Computed values

chalcopyrite LiInTe2 (space group I-42d); r2SCANh; lattice parameter along the a axis: 6.471 Å; unit cell dimension c: 12.647 Å [lab value: a = 6.398, c = 12.46 Å (chalcopyrite)]
ferroelectric lithium metatantalate, on the r2SCAN structure; an optimally tuned hybrid with spin-orbit coupling; calculated minimum vertical gap between the valence and conduction bands: 5.96 eV [lab value: smallest direct gap 4.9 eV (298 K)]
InBr3 (indium tribromide) (space group C2/m, monoclinic); BLYP (remark: it relaxed far from the starting structure); volume: 63 Å^3/atom [lab value: volume 30.33 Å³/atom (diffraction)]
beta-dipotassium sulfate; B3LYP; lattice parameter along the a axis: 7.567 Å; b lattice parameter: 5.895 Å; unit cell dimension c: 10.240 Å [lab value: a = 7.456, b = 5.776, c = 10.08 Å (diffraction, on the paper's own axes)]
LiGdF4 (lithium gadolinium tetrafluoride) (space group I4_1/a, tetragonal); optB86b-vdW; total magnetic moment per atom: 1.2 Bohr magnetons per atom
HoNiSb (space group F-43m); AM05; E_f: -0.9 eV atom⁻¹
berthierite (FeSb2S4); vdW-DF3-opt2; spin magnetic moment of Fe: 0.00 Bohr magnetons
As2O5 (space group P212121); BEEF-vdW; volume: 13 Å^3/atom [lab value: volume 12.07 Å³/atom (diffraction)]
Ru2VGe (space group Fm-3m, cubic); BLYP; spin magnetic moment of V: 1.00 Bohr magnetons
RuGa2 (space group Fddd, orthorhombic); BEEF-vdW; volume: 15 Å^3/atom
B2 ruthenium monoaluminide (space group Pm-3m, cubic); HSE06+D3; second-order elastic constant C33: 397 GPa; second-order elastic constant C44: 147 GPa; second-order elastic constant C66: 147 GPa
BaGa4Se7 (BGSe) (space group Pc, monoclinic); revPBE+D3; lattice parameter along the a axis: 7.617 Å; b lattice parameter: 6.485 Å; unit cell dimension c: 14.589 Å; beta: 121.19 ° [lab value: a = 7.625, b = 6.511, c = 14.702 Å (X-ray diffraction, on the paper's own axes)]
Pr3Ga3Ge2O10S3 (space group P-62c, hexagonal); rev-vdW-DF2; lattice parameter along the a axis: 10.118 Å; unit cell dimension c: 7.411 Å
alpha-caesium antimony chloride (space group P321, trigonal); GGA-PBEsol; E_f: -1.5 eV atom⁻¹
barite-type perchlorate of potash; BLYP; volume: 17 Å^3/atom [lab value: volume 14.80 Å³/atom (120 K, diffraction)]
schafarzikite (FeSb2O4); vdW-DF2; spin magnetic moment of Fe: 3.37 Bohr magnetons [lab value: ordered moment 3.8 μB (for Fe, 4.2 K, neutron powder diffraction)]